* CGeSi₁₄ in P4̄2m, #111: GFN1-xTB (tight binding) atomic volume 20.5 A^3/atom
* NbHf₅C₆ in C2/m, #12: DFT (PBEsol) electronic DOS in a window of about ±0.4 eV centered on the Fermi energy 0.189 states/eV per atom
* rutile-type TaO₂: HSEsol calculated E_gap 0.00 eV [measured: TaO2 (P42/mnm): band gap = 0.3 eV (film, spectroscopic ellipsometry)]
* CaSrTi2O6 in P4/mmm: MACE-MPA-0+D3(BJ) (machine-learned potential) formation energy -3.35 eV atom⁻¹
* SnSi7 in Amm2, +2% biaxial strain in the (001) plane: DFT (PBEsol) (remark: doubtful: the gap is so narrow that the bands may be crossed or inverted) calculated E_gap 0.07 eV
* chalcopyrite BeSiN₂ in I4̄2d, #122, -1.2% [001] uniaxial strain: DFT (PBEsol) atomic volume 8.3 A^3/atom [measured: unstrained BeSiN2 (Pna21): volume = 8.36 Å³/atom (diffraction)]
* YAlGa2N4 in I-4, -1.6% uniaxial strain along [001]: DFT (PBEsol) electron effective mass 0.25 m_0
* Al₂InScO₆ in R3, #146, (112̄0) biaxial strain, ε = -2%: DFT (PBEsol) atomic volume 9.7 A^3/atom